Computed values

compound & space group & functional & volume [A^3/atom] & experimental value \\
\hline
triclinic C$_6$H$_6$CdN$_{10}$O$_2$S & P-1 & r²SCAN+rVV10 & 12 & volume 12.39 Å³/atom (293 K, diffraction) \\
SrCu5Au7 & Imm2 & r2SCAN meta-GGA & 17 & - \\
NaLiZnH4 & Cmcm & r2SCAN meta-GGA & 11 & - \\
orthorhombic IrNpCu$_2$O$_8$ & Cmmm & r2SCAN meta-GGA & 11 & - \\
cubic Fe$_4$WNb & F-43m & r2SCAN meta-GGA & 13 & - \\
tetragonal OsCs$_2$Br$_2$Cl$_4$ & I4/mmm & r²SCAN+rVV10 & 30 & - \\
tetragonal GaRhNiLaSb & P4/nmm & r2SCAN meta-GGA & 19 & - \\
Sc2Cr4Al3C3 & C2/c & r2SCAN meta-GGA & 13 & - \\
triclinic GaIn$_4$Mg$_2$ & P1 & r2SCAN meta-GGA & 23 & - \\
SrSnO3 & Cmcm & r2SCAN meta-GGA & 13 & SrSnO3 (Pnma): volume 13.07 Å³/atom (diffraction) \\
Er2CuB4O10 & P21/c & r²SCAN+U & 9 & volume 8.94 Å³/atom (diffraction) \\
triclinic Mo$_4$V$_5$Nb$_2$ & P-1 & r2SCAN meta-GGA & 15 & - \\
C14H32MgN10O16 & P-1 & r²SCAN+rVV10 & 8 & - \\
HfCo2Ga3 & P6/mmm & r2SCAN meta-GGA & 14 & - \\
triclinic C$_{10}$H$_{13}$Cl$_2$N$_3$O$_4$ & P-1 & r²SCAN+rVV10 & 10 & - \\
tetragonal RhMnHf$_2$ & P4/mmm & r2SCAN meta-GGA & 16 & - \\
LiSrSi2 & Pnma & r2SCAN meta-GGA & 22 & - \\
SrAgNpTe3 & P21/m & r²SCAN+rVV10 & 33 & - \\
monoclinic Pt$_4$Ge$_2$Bi$_3$ & C2/m & r2SCAN meta-GGA & 21 & - \\
Ba8AlSn2 & C2/m & r2SCAN meta-GGA & 46 & - \\
scheelite-type ytterbium orthophosphate & - & r2SCAN meta-GGA & 10 & YbPO4 (I41/amd): volume 11.52 Å³/atom (diffraction) \\
orthorhombic In$_9$Ni$_4$Mg$_{11}$ & Cmmm & r2SCAN meta-GGA & 20 & - \\
monoclinic ordered La$_2$Sn$_{0.5}$Ge$_{0.5}$ & P2$_1$/m & r2SCAN meta-GGA & 32 & - \\
orthorhombic Bi$_2$PtSr & Cmcm & r²SCAN+rVV10 & 29 & - \\
tetragonal Au$_2$CuMg & P4/mmm & r2SCAN meta-GGA & 16 & - \\
orthorhombic Sr$_6$Si$_2$Bi & Immm & r2SCAN meta-GGA & 36 & - \\
monoclinic N$_2$H$_7$VO$_5$P & P2$_1$ & r²SCAN+U+rVV10 & 9 & - \\
tetragonal potassium hexabromoselenate & P4/mnc & r²SCAN+rVV10 & 31 & K2SeBr6 (Fm-3m): volume 30.91 Å³/atom (diffraction) \\
orthorhombic Ru$_6$Ti$_5$As & Immm & r2SCAN meta-GGA & 14 & - \\
tetragonal BiIn$_3$ & I4/mmm & r²SCAN+rVV10 & 28 & - \\
Na2PbBiCl8 & P2/m & r²SCAN+rVV10 & 28 & - \\
monoclinic Zn$_8$PdNi$_2$ & C2/m & r2SCAN meta-GGA & 13 & - \\